r²SCAN gives the zirconium cobalt boride Zr3Co5B2 (P4/mbm, no. 127) (remark: the magnetic order is undecided) a net moment of 0.31 μB per atom.
r²SCAN gives the titanium niobium fluoride TiNbF8 (Cmmm, no. 65) a net moment of 0.00 μB per atom.
r²SCAN predicts that BeF2 (beryllium difluoride) (P6_322, no. 182) has a net moment of 0.00 μB per atom.
r²SCAN+rVV10 predicts that the rubidium manganese iodide Rb2MnI4 (P2_1/m, no. 11) has a net moment of 0.00 μB per atom.
r²SCAN+D4 gives Y4CI5 (C2/m, no. 12) a net moment of 0.00 μB per atom.
LDA gives BiHgS2Cl (C2/m, no. 12) a net moment of 0.00 μB per atom.
optB86b-vdW gives Bi2O2S (bismuth oxysulphide) (P4/nmm, no. 129) a net moment of 0.00 μB per atom.
r²SCAN+rVV10 gives the barium osmium hydride Ba2OsH6 (Fm-3m, no. 225) a net moment of 0.00 μB per atom.
r²SCAN gives the copper ruthenium oxide CuRuO2 (R-3m, no. 166) a net moment of 0.25 μB per atom.
HSE gives HfI2 (Pmn21) a net moment of 0.00 μB per atom.
r²SCAN+rVV10 predicts that the scandium protactinium fluoride ScPaF8 (P-42c, no. 112) has a net moment of 0.00 μB per atom.
r²SCAN+U predicts that VF2 (vanadium difluoride) (Pa-3, no. 205) (remark: the magnetic order is undecided) has a net moment of 1.00 μB per atom.
r²SCAN gives La2InGa2 (Pbam) a net moment of 0.00 μB per atom.
r²SCAN gives LiBrO4 (I-4, no. 82) a net moment of 0.00 μB per atom.
r²SCAN+rVV10 predicts that MgB2O4 (C2/c) has a net moment of 0.00 μB per atom.
HSE gives NaFeO2 (sodium ferrite) (I-42d, no. 122) a net moment of 0.00 μB per atom. In the lab, NaFeO2 (R-3m) shows a saturation moment per atom of 1.25 μB (in a saturating field, pulsed-field magnetization to 25 T).
r²SCAN predicts that LiThRhPb intermetallic (F-43m, no. 216) has a net moment of 0.00 μB per atom.
r²SCAN+rVV10 predicts that Gd3O2Cl5 (P2_1/m, no. 11) (remark: the magnetic order is undecided) has a net moment of 0.00 μB per atom.
GGA-PBE predicts that the scandium zirconium aluminum silicide Sc4ZrAlSi4 (Cmcm, no. 63) has a net moment of 0.00 μB per atom.
r²SCAN predicts that Cs2MnV2O6Br2 (Cmm2, no. 35) has a net moment of 0.00 μB per atom.
r²SCAN gives Nb2Ni3Al intermetallic (P6_3/mmc, no. 194) a net moment of 0.42 μB per atom.
r²SCAN+rVV10 gives RhAsO4 (I4_1md, no. 109) a net moment of 0.00 μB per atom.
r²SCAN+rVV10 gives NaLa3SnS3 (Pm-3m) a net moment of 0.00 μB per atom.
GGA-PBE predicts that the manganese copper germanide MnCuGe (F-43m, no. 216) has a net moment of 1.31 μB per atom.